Compound  Space group  Functional  Result  lab value
orthorhombic Nb1 Rh1 Zn1  Imm2  r2SCAN meta-GGA  reflectance at 450 nm 48 %; reflectance at 550 nm 50 %; reflectance at 633 nm 53 %; reflectance at 650 nm 53 %  -
CrNiAs  Pnma  r2SCAN meta-GGA  saturation magnetization 0.89 T; spin polarization P at the Fermi energy 46 %  CrNiAs (P-62m): saturation moment per atom = 0.3713 μB (powder, 4.2 K, SQUID magnetometry)